ordered TiGa0.5Al0.5 (Cmmm, no. 65), +0.75% biaxial strain in the (100) plane / DFT-PBEsol / distance from gallium to the furthest atom in its first coordination sphere: 2.820 Å / ε⊥ (normal to the (100) plane): -0.529 %
ordered Cd0.5Zn0.5Se (Cm, no. 8) / MACE-MPA-0 (machine-learned potential) / average volume per atom: 26.9 Å^3/atom
CuGa2SnN4 (P-6m2, no. 187) / DFT-PBE / DOS within ~0.2 eV of EF: 0.204 states/eV per atom
ordered W0.5Mo0.5N (P-3m1, no. 164), +2% biaxial strain in the (0001) plane, other dimensions held / PET-OMat-S (machine-learned potential) / strain-induced change in total energy: 18.95 meV per atom / half-trace of the in-plane stress tensor (compression negative): 14.21 GPa
GaAl2N3 (P3m1), -0.75% biaxial strain in the (10-10) plane / PBE+D3(BJ) (remark: doubtful) / electron band mass: 0.25 m_0
WCrSi4 (Cmmm, no. 65) / BLYP / calculated energy gap: 0.00 eV
Hf2ZrCN2 (I4mm, no. 107) / DFT-PBEsol / DOS within ~0.2 eV of EF: 0.240 states/eV per atom / free-carrier plasma energy averaged over all directions: 6.743 eV / in-plane Drude plasma frequency: 7.327 eV / Drude ħω_p (c-axis component): 5.390 eV / direction-averaged resistivity scaling figure of merit (ρ0λ): 10.14 10⁻¹⁶ Ω m² / basal-plane ρλ: 8.772 10⁻¹⁶ Ω m²
B2 TiCo (Pm-3m, no. 221), -1.5% uniaxial strain along [111] / MEAM (force field) / average volume per atom: 12.4 Å^3/atom
CuPt-ordered InGaSb2 (R3m), +2% biaxial strain in the (11-20) plane / PET-OMat-S (machine-learned potential) / strain-induced change in total energy: 6.389 meV per atom / half-trace of the in-plane stress tensor (compression negative): 1.490 GPa
CoPtGeSi (Pmm2, no. 25) / WC (remark: doubtful) / spin polarisation near the Fermi level: -46.63 %
ordered Al1.5Ga0.5O3 (R-3, no. 148), +2% biaxial strain in the (0001) plane / PBE+D3(BJ) / calculated direct gap Eg,dir: 4.414 eV [experiment: Al1.5Ga0.5O3 (alloy, R-3c): band gap = 7.88 eV (film, XPS energy-loss onset)]
HfTiNi2Sn2 (Pmn2_1, no. 31), +1.5% biaxial strain in the (100) plane / DFT-PBE / frequency of the lowest Γ-point optical mode (negative values denote imaginary frequencies): 77.65 cm⁻¹
ordered Sn0.25Ge0.75Se (Pm, no. 6), +2% uniaxial strain along [100] / DFT-r2SCAN (remark: doubtful) / orientationally averaged effective hole mass (harmonic average): 0.389 m_0
TmEuIr2Ge4 (Immm, no. 71) / PBE+U / unit-cell edge length a: 4.389 Å / length of lattice vector b: 8.909 Å / c: 16.27 Å
D022 MoAl3 / DFT-PBEsol / elastic modulus C44: 96.03 GPa
SrSnPCl (R3m) / revTPSS / orientationally averaged effective hole mass (harmonic average): 0.853 m_0
Cr2Fe2C (P4/mmm, no. 123), +1% uniaxial strain along [001] / LAK (remark: doubtful: the average over energy may be far from the value at the Fermi level itself, and can even change the other way) / DOS within ~0.2 eV of EF: 0.823 states/eV per atom
CdMnO2 (P3m1, no. 156), on the lattice of CdZnO2 / DFT-PBEsol / mean NN distance: 2.048 Å / ⟨d⟩ from the Mn site to its 4 NNs: 2.014 Å
yttrium orthoniobate (P-4m2, no. 115), at 6 GPa / MACE-MPA-0 (machine-learned potential) / average volume per atom: 11.4 Å^3/atom [experiment: YNbO4 (C2/c) at ambient pressure: volume = 12.22 Å³/atom (diffraction)]
ordered HgS0.5Te0.5 (R3m, no. 160), +0.75% uniaxial strain along [11-20] / DFT (LDA) / mean transverse strain ε_trans: -0.284 %
GaAl5P6 (P3m1, no. 156) / HSE06@PBE / calculated energy gap: 2.26 eV
tantalum disulphide, 2D sheet / PW91+SOC / calculated energy gap: 0.00 eV
Pb3ZrHfSnO9 (Pm, no. 6), +0.5% uniaxial strain along [100] / revPBE (remark: doubtful) / electron band mass: 0.39 m_0
palladium monosilicide (Pnma, no. 62), on the lattice of PdGe / DFT-r2SCAN / DOS within ~0.2 eV of EF: 0.257 states/eV per atom